Calculated properties

With DFT (PBEsol), we obtain for LaLuO3 (space group P3m1, no. 156) (ε_biax = -2.4% in the (0001) plane, all other strains zero) a calculated direct band gap of 4.260 eV. When unstrained LaLuO3 (perovskite, Pnma) is measured, the optical gap is 5.6 eV. Calculations on SrGa2PbO6 (space group R-3, no. 148) (under an applied pressure of 3 GPa) with DFT (PBEsol) yield a calculated direct band gap of 2.446 eV. With GW (G0W0 from PBE), we obtain for alpha-BeI2 (space group Ibam) a calculated direct band gap of 5.670 eV. Calculations on LiBS2 (space group P3m1, no. 156) (-2% axial strain in the [0001] direction) with GW (G0W0 from PBE) yield a calculated direct band gap of 2.491 eV. With GW (G0W0 from PBE), we obtain for W2SSe3 (space group P3m1) a calculated direct band gap of 1.752 eV. Calculations on Cs2SnCl6 (space group Fm-3m, no. 225) with HSE06@PBE yield a calculated direct band gap of 3.888 eV. Measurements on Cs2SnCl6 (Fm-3m) find a band gap of 3.9 eV (vacancy-ordered double perovskite). With DFT (LDA), we obtain for Al2GaP2As (space group P3m1) (+3% biaxial strain in the (10-10) plane, other dimensions held) a calculated direct band gap of 0.961 eV. Calculations on GeH2 (space group P212121, no. 19) with rev-vdW-DF2 yield a calculated direct band gap of 1.512 eV. With HSE06@PBE, we obtain for Ge4SSe3 (space group P21, no. 4) (+2.4% axial strain in the [010] direction) a calculated direct band gap of 1.528 eV. Calculations on Cd2SeTe (space group Pmn21, no. 31) (strained +6.75% in shear between [001] and [100]) with DFT (LDA) (remark: doubtful: the gap is so narrow that the bands may be crossed or inverted) yield a calculated direct band gap of 0.141 eV. With HSE06@PBE, we obtain for KLuS2 (space group R-3m, no. 166) a calculated direct band gap of 4.318 eV. With LAK, we obtain for a two-dimensional structure of Sc2SSeTe a calculated direct band gap of 1.794 eV. Calculations on tetragonal perovskite SrHfO3 with DFT (r2SCAN) yield a calculated direct band gap of 4.653 eV. Experiment gives SrHfO3 (Pnma) a band gap of 6.1 eV (film, spectroscopic ellipsometry). Calculations on Y2Ga2AlN5 (space group I-4m2, no. 119) with hybrid DFT (HSE06) yield a calculated direct band gap of 2.440 eV. With HSE06@PBE, we obtain for In3GaAl2N6 (space group P3m1, no. 156) a calculated direct band gap of 1.644 eV. Calculations on zinc blende CdSe (space group F-43m, no. 216) with GW (G0W0 from PBE) yield a calculated direct band gap of 1.341 eV. Experimentally, it has a band gap of 1.7 eV (sphalerite, 300 K, direct). Calculations on rock-salt LiCl (space group Fm-3m) (+2% biaxial strain in the (001) plane, other dimensions held) with HSE06@PBE yield a calculated direct band gap of 7.536 eV. In the lab, unstrained LiCl (rock-salt, Fm-3m) shows a band gap of 9.5 eV (approximate). With r²SCAN+D3(BJ), we obtain for Cs2SiF6 (space group Fm-3m, no. 225) (+1% axial strain in the [111] direction) a calculated direct band gap of 8.183 eV. With DFT (PBEsol), we obtain for Ge3Si (space group P3m1, no. 156) a calculated direct band gap of 0.209 eV. Calculations on alpha-CaF2 with hybrid DFT (HSE06) yield a calculated direct band gap of 9.697 eV. As measured, it has a smallest direct gap of 12.1 eV (far-UV reflectance). With hybrid DFT (HSE06), we obtain for CdMgSSe (space group R3m, no. 160) a calculated direct band gap of 2.378 eV. With HSE06@PBE, we obtain for Y3Ga2Al3N8 (space group Pm, no. 6) a calculated direct band gap of 3.076 eV. With HSE06+D3(BJ), we obtain for MgSnN2 (space group P3m1, no. 156) (keeping the MgGeN2 lattice) a calculated direct band gap of 1.514 eV. In the lab, unstrained MgSnN2 (alloy, Fm-3m) shows a band gap of 2.3 eV. With GW (G0W0 from PBE), we obtain for anatase-type SnO2 (space group I41/amd) (-3% biaxial strain in the (100) plane) a calculated direct band gap of 4.073 eV. When unstrained SnO2 (rutile, P42/mnm) is measured, the band gap is 3.8 eV (powder, UV-vis-NIR diffuse reflectance). With DFT (LDA), we obtain for PtO8ICl (space group R3, no. 146) a calculated direct band gap of 0.358 eV. Calculations on NaInSe2 (space group R-3m, no. 166) (+1.2% axial strain in the [1-100] direction) with DFT (LDA) yield a calculated direct band gap of 1.025 eV. With hybrid DFT (HSE06), we obtain for a sheet of WS2 (+0.5% biaxial strain in its plane) a calculated direct band gap of 2.336 eV. Calculations on Pb2TiSnO6 (space group P4/mmm, no. 123) with hybrid DFT (HSE06) yield a calculated direct band gap of 3.059 eV. Calculations on a sheet of MoO3 (-2% biaxial strain in its plane) with DFT (r2SCAN) (remark: doubtful) yield a calculated direct band gap of 2.786 eV. With PBE+D3(BJ), we obtain for WMo3S5Se3 (space group Pm, no. 6) a calculated direct band gap of 1.256 eV. Calculations on CsAgO (space group I4/mmm, no. 139) (uniaxial strain ∥ [100]: +1.5%, transverse dimensions constant) with DFT (PBEsol) yield a calculated direct band gap of 1.396 eV. With hybrid DFT (HSE06), we obtain for BaHfSn2O7 (space group Imma, no. 74) a calculated direct band gap of 3.798 eV.